* trigonal Hg$_3$TiSe$_2$F$_6$ (P$\bar{3}$m1, no. 164): r2SCAN+D4 average volume per atom 19.4 Å3/atom
* cubic TcRhSi$_2$ (Fm$\bar{3}$m, no. 225): r2SCAN average volume per atom 12.7 Å3/atom
* tetragonal AuAlSiSe$_4$ (I$\bar{4}$, no. 82): r2SCAN average volume per atom 24.2 Å3/atom
* tetragonal ZrTiSn (I4/mmm, no. 139): PBE average volume per atom 21.1 Å3/atom
* hexagonal Hf$_6$CoBi$_2$ (P$\bar{6}$2m, no. 189): r2SCAN average volume per atom 21.2 Å3/atom
* tetragonal CaBaO2 (P4/mmm): r2SCAN average volume per atom 18.0 Å3/atom
* orthorhombic CrV$_4$CN$_4$ (Amm2, no. 38): r2SCAN average volume per atom 8.4 Å3/atom
* YIn(BO3)2 (R-3): r2SCAN+rVV10 average volume per atom 11.1 Å3/atom
* NbW (Pm-3m): r2SCAN average volume per atom 16.8 Å3/atom
* rhombohedral AgSnCl$_3$ (R3c, no. 161): r2SCAN+rVV10 average volume per atom 27.0 Å3/atom
* trigonal WRu$_2$B$_5$ (P$\bar{3}$m1, no. 164): r2SCAN average volume per atom 9.4 Å3/atom
* baddeleyite-type niobium oxynitride: optB86b-vdW average volume per atom 10.7 Å3/atom; vs observed: volume = 10.65 Å³/atom (diffraction)
* CsYBeSe3 (Cmcm): r2SCAN+rVV10 average volume per atom 28.6 Å3/atom
* monoclinic niobium dioxide (NbO$_2$) (P2$_1$/c, no. 14): r2SCAN average volume per atom 11.7 Å3/atom; vs observed: NbO2 (I41/a): volume = 11.72 Å³/atom (diffraction)
* NdCo4B4 (P42/n): r2SCAN+rVV10 average volume per atom 10.2 Å3/atom; vs observed: volume = 10.61 Å³/atom (diffraction)
* tetragonal Cs$_2$CaF$_4$ (I4/mmm, no. 139): r2SCAN+rVV10 average volume per atom 20.9 Å3/atom
* tetragonal HfPb$_9$ (P4/mmm, no. 123): r2SCAN+rVV10 average volume per atom 29.1 Å3/atom
* LiCu2As (Fm-3m): PBEsol average volume per atom 12.7 Å3/atom
* BiAlSCl4 (I-4): r2SCAN+rVV10 average volume per atom 27.3 Å3/atom; vs observed: volume = 27.54 Å³/atom (diffraction)
* hexagonal Sc$_2$W$_2$AlC$_2$N (P6$_3$/mmc, no. 194): r2SCAN average volume per atom 12.4 Å3/atom
* monoclinic Li$_2$WO$_4$·H$_2$O (P2$_1$, no. 4): PBEsol average volume per atom 12.3 Å3/atom
* tetragonal Zr$_2$Ir$_2$SbAs (P$\bar{4}$m2, no. 115): r2SCAN+rVV10 average volume per atom 20.0 Å3/atom
* GaAlP2S8 (P222): r2SCAN+D4 average volume per atom 25.5 Å3/atom
* monoclinic K$_2$TaO$_3$(OH) (Cm, no. 8): r2SCAN average volume per atom 13.3 Å3/atom